First-principles data

Within DFT-PBE, ordered Mg0.5Zn0.5O [Cmmm] (-1.6% biaxial strain in the (001) plane) is found to have a mean atomic volume of 13 Å^3/atom.

Within DFT-PBE, Zr2AlC MAX phase is found to have a mean atomic volume of 17 Å^3/atom.

Ga4AlP5 [I-4] was studied in DFT-PBE, where its mean atomic volume equals 21 Å^3/atom.

Within DFT (LDA), ZnSnO2 [P4mm] (at 4 GPa) is found to have a mean atomic volume of 14 Å^3/atom.

ScBN2 [P3m1] (at 5 GPa) was studied in PET-OMAD-S (machine-learned potential), where its mean atomic volume equals 10 Å^3/atom.

Ag3Cu3Sn2 [Pmm2] (+0.75% biaxial strain in the (100) plane) was studied in DFT-PBEsol, where its mean atomic volume equals 16 Å^3/atom.

Within DFT-PBE, Ta2Ni3P4 [Cmce] is found to have a mean atomic volume of 13 Å^3/atom.

Within DFT (LDA), ordered CuZnAs0.25P0.75 [P-43m] (-3% biaxial strain in the (001) plane) is found to have a mean atomic volume of 14 Å^3/atom.

Within DFT-PBEsol, Sc2GaAlN4 [I4/mmm] is found to have a mean atomic volume of 10 Å^3/atom.

In experiments on unstrained P3N5 (Imm2), the volume is 9.25 Å³/atom (diffraction). Within DFT-PBEsol, γ-P3N5 [Imm2] (+1.2% biaxial strain in the (001) plane) is found to have a mean atomic volume of 10 Å^3/atom.

Within PET-OMAD-S (machine-learned potential), Si2CGe [P3m1] (at 4 GPa) is found to have a mean atomic volume of 14 Å^3/atom.

Within MACE-MPA-0 (machine-learned potential), LaTiY2O6 [P3m1] is found to have a mean atomic volume of 14 Å^3/atom.

In2GaN3 [Pm] was studied in DFT-PBEsol, where its mean atomic volume equals 14 Å^3/atom.

Within DFT-PBEsol, ordered PtGe0.5Si0.5 [Pmn21] (-1% biaxial strain in the (010) plane) is found to have a mean atomic volume of 15 Å^3/atom.

Within PET-OMat-S (machine-learned potential), Nb4AlC3 MAX phase is found to have a mean atomic volume of 13 Å^3/atom.

Within CHGNet 0.3.0 (machine-learned potential), La2CoAlO6 [P4/mmm] is found to have a mean atomic volume of 11 Å^3/atom.

In experiments on unstrained SiO2 (P3221), the volume is 12.56 Å³/atom (diffraction). Within MACE-MPA-0+D3(BJ) (machine-learned potential), SiO2 [Cmce] (+1.5% uniaxial strain along [010]) is found to have a mean atomic volume of 18 Å^3/atom.

C3Si [P-4m2] was studied in PET-OMAD-S (machine-learned potential), where its mean atomic volume equals 8 Å^3/atom.

ordered In0.5Al0.5 [R-3m] was studied in SevenNet-l3i5 (machine-learned potential), where its mean atomic volume equals 22 Å^3/atom.

Within DFT-PBEsol, AgGaSeS [I212121] is found to have a mean atomic volume of 22 Å^3/atom.

Within DFT-PBE, SnSi2Ge3 [I-4m2] (+2% biaxial strain in the (001) plane) is found to have a mean atomic volume of 25 Å^3/atom.

When TiNiSi (Pnma) is measured, the volume is 13.19 Å³/atom (diffraction). E-phase TiNiSi was studied in DFT-PBE, where its mean atomic volume equals 13 Å^3/atom.

Within PET-OMAD-S (machine-learned potential), ordered YGa0.5Al0.5N2 [Pmm2] is found to have a mean atomic volume of 13 Å^3/atom.

Within DFT-PBE, La2FeCu6Cd3 [P2/m] is found to have a mean atomic volume of 19 Å^3/atom.

In experiments on unstrained Pd (Fm-3m), the volume is 14.71 Å³/atom (diffraction). Within DFT-r2SCAN, hcp Pd [P63/mmc] (+2% biaxial strain in the (10-10) plane) is found to have a mean atomic volume of 15 Å^3/atom.

Within DFT-r2SCAN, TiMoCo4 [F-43m] is found to have a mean atomic volume of 12 Å^3/atom.

Experiment gives unstrained YZn (Pm-3m) a volume of 22.90 Å³/atom (diffraction). Within DFT-r2SCAN, CsCl-type YZn (+1% biaxial strain in the (111) plane) is found to have a mean atomic volume of 23 Å^3/atom.

cubic perovskite KNiF3 (+0.75% biaxial strain in the (001) plane) was studied in DFT-PBE (remark: not the ground state), where its mean atomic volume equals 14 Å^3/atom.

When CuBr2 (C2/m) is measured, the volume is 25.58 Å³/atom (293 K, diffraction). Within PBE+D3(BJ), CuBr2 [P4/mmm] is found to have a mean atomic volume of 30 Å^3/atom.

Hf2NbVSi4 [Pmmm] was studied in DFT-PBE, where its mean atomic volume equals 16 Å^3/atom.

HfV2O6 [C2] was studied in PET-OMat-S (machine-learned potential), where its mean atomic volume equals 20 Å^3/atom.

Within MACE-MPA-0 (machine-learned potential), NdFeSi [P4/nmm] is found to have a mean atomic volume of 19 Å^3/atom.